V₂Bi (I4/mmm, no. 139) was studied in PBEsol+DMFT, where its long-time d-shell moment in the paramagnet (maximum over sites) equals 0.306 μB, its maximum instantaneous local moment of a d shell equals 1.981 μB and its ratio of the quasiparticle effective mass to the band mass equals 1.423.
a (110)-oriented MnPd₄ surface (I4/m, no. 87) (thickness t = 8.6 Å) was studied in HSE06 (remark: not the ground state), where its theoretical E_gap equals 0.00 eV.
Within r²SCAN+SOC, Zr(Ti) in Ti₂WNi (Fm-3m, no. 225) (1 of 16 replaced) is found to have a DOS within ~0.4 eV of EF of 0.644 states/eV per atom.
scheelite LiYF₄ was studied in SevenNet-l3i5+D3(BJ) (machine-learned potential), where its formation energy per atom equals -3.84 eV per atom.
Te(Ta) (site 1 of 2) in 4Hb-TaS₂ (with 8.33% tellurium) was studied in r²SCAN+D3(BJ), where its DOS within ~0.4 eV of EF equals 0.522 states/eV per atom.
YbCu4Cd (F-43m) was studied in PBEsol (remark: doubtful: the average over energy may be far from the value at the Fermi level itself, and can even change the other way), where its DOS within ~0.4 eV of EF equals 1.953 states/eV per atom.
Within HSE06, the (11-20) surface of Ni3Au2CuSn6 (P-31m) (7.0 Å film) is found to have a DOS within ~0.2 eV of EF of 0.433 states/eV per atom.
K₃ScTa₂O₉ (P-3m1, no. 164) was studied in PBEsol, where its formation energy per atom equals -2.51 eV per atom.
Within rMS-RPBEl, a (11-20)-oriented LaYGa₂Al₂ surface (P-3m1, no. 164) (thickness t = 8.6 Å) (remark: doubtful: it includes the strain energy of another functional's geometry) is found to have a surface energy σ of 1.20 J m-2.
Within HSE06, Mo(W)[0] in NbWMo₂ (P4/mmm, no. 123) (32-atom cell, μi = μi(pure element)) (remark: doubtful: it includes the strain energy of another functional's geometry) is found to have a ΔEf of 0.08 eV.
Within PBEsol, Nᵢ[0] in Pd₂AgB (R3m, no. 160) (28-atom cell, μi = μi(pure element)) is found to have a ΔEf of 1.44 eV.
A (100) film of SrAg2GaSi (about 9 Å thick (on the ordered crystal's own axes)) was studied in TM, where its theoretical E_gap equals 0.00 eV.
Within PBEsol+DMFT, NaFeSe2O8 (C2/m) is found to have a long-time d-shell moment in the paramagnet (maximum over sites) of 4.704 μB and a maximum instantaneous local moment of a d shell of 4.732 μB.
A neutral Mg vacancy in BaMg4Ge3 (P4/mmm) (32-atom cell, from the pure elements) was studied in r²SCAN, where its ΔEf equals 1.39 eV.
Within r²SCAN, LiGaO₂ (R3m, no. 160) is found to have a cell volume per atom of 10.8 Å^3/atom. In experiments on LiGaO2 (Pna21), the volume is 10.75 Å³/atom (diffraction).
CaZrP₂O₈ (C2/m, no. 12) was studied in BEEF-vdW, where its formation energy per atom equals -2.86 eV per atom.